First-principles data

r2SCAN+rVV10 run on orthorhombic CrSCl (No. 59) finished: net magnetization = 1.00 μB/atom
r²SCAN run on orthorhombic Co2Fe2Mn (No. 69) finished: net magnetization = 2.57 μB/atom
HSE06 run on monoclinic VZrSe4 (No. 4) finished: net magnetization = 0.17 μB/atom
r²SCAN run on GdPd2Si2 (Fmmm) finished: net magnetization = 1.43 μB/atom
r²SCAN run on Co4PtNi2 (R3m), (11-20) surface, 5.1 Å film finished: net magnetization = 1.39 μB/atom
HSE06 run on trigonal Ho2CN2O2 (No. 164) finished: net magnetization = 1.14 μB/atom
LDA run on rhombohedral CrCl3 (R-3) finished: net magnetization = 0.75 μB/atom; vs measured: saturation moment per atom = 0.75 μB (rhombohedral low-temperature phase, in a saturating field, 2 K, magnetization)
PBEsol+SOC run on tetragonal Pt8Co (No. 139) finished: net magnetization = 0.42 μB/atom
HISS run on orthorhombic PrAsTe (No. 62) finished: net magnetization = 0.67 μB/atom
r2SCAN+rVV10 run on CoAg2Al2 (R3m) finished: net magnetization = 0.32 μB/atom
r²SCAN run on Co4CaAs2, (100) film, with a thickness of about 14 Å, orientation given in the ordered crystal's own axes finished: net magnetization = 0.76 μB/atom
HSE06 run on monoclinic VH4O2ICl (No. 8) (remark: not the ground state) finished: net magnetization = 0.33 μB/atom